{"formula": "Sc2OIBr", "sg": "C2/m, No. 12", "case": "on the lattice of Y2OIBr", "xc": "HSE06+D3(BJ)", "computed smallest direct gap [eV]": 0.483}
{"formula": "Sb2MoO6", "sg": "Aea2", "xc": "r2SCAN", "computed smallest direct gap [eV]": 2.216}
{"formula": "hafnium tungsten oxide (HfWO5)", "sg": "C2/m, No. 12", "case": "+1% uniaxial strain along [001]", "xc": "HSE06@PBE", "computed smallest direct gap [eV]": 4.049}
{"formula": "Cu2GeS3", "sg": "Imm2, No. 44", "case": "+1.5% biaxial strain in the (001) plane, other dimensions held", "xc": "HSE06", "remark": "doubtful", "computed smallest direct gap [eV]": 0.600, "observed": "unstrained Cu2GeS3 (Cc): band gap = 1.65 eV (powder, 295 K, quantum-efficiency edge)"}
{"formula": "PbCu3InS4", "sg": "Ama2", "xc": "r2SCANh", "computed smallest direct gap [eV]": 1.728, "median energy of the optical transitions [eV]": 5.023}
{"formula": "Zn2OCl2", "sg": "Fddd, No. 70", "case": "+1% uniaxial strain along [001]", "xc": "HSE06", "computed smallest direct gap [eV]": 3.946, "hole mass (harmonic mean over directions) [m_e]": 1.316, "energy relative to the unstrained cell [meV/atom]": 0.385, "uniaxial stress, positive in tension [GPa]": 0.829}
{"formula": "C6H4FN3", "sg": "Fdd2, No. 43", "xc": "HSE06+D3(BJ)", "computed smallest direct gap [eV]": 4.446}
{"formula": "Hg3Zn3Se4Te2", "sg": "P3m1, No. 156", "case": "-4.5% uniaxial strain along [0001]", "xc": "HSEsol", "computed smallest direct gap [eV]": 0.509}
{"formula": "delafossite AgScO2", "xc": "B3LYP", "computed smallest direct gap [eV]": 4.572, "shear modulus (Hill average) [GPa]": 43.98, "Young's modulus (Hill average) [GPa]": 118.2, "elastic constant C11 [GPa]": 207.7, "elastic constant C12 [GPa]": 63.77, "elastic constant C13 [GPa]": 71.84}
{"formula": "Au2CdGeS4", "sg": "Pmn21", "case": "-0.8% biaxial strain in the (100) plane", "xc": "PBEsol", "computed smallest direct gap [eV]": 0.998}
{"formula": "TiSeHBr", "sg": "R3m, No. 160", "xc": "r2SCAN+D3(BJ)", "computed smallest direct gap [eV]": 1.569}
{"formula": "Ga3BAs4", "sg": "P3m1", "xc": "r2SCAN", "remark": "doubtful: the gap is so narrow that the bands may be crossed or inverted", "computed smallest direct gap [eV]": 0.109}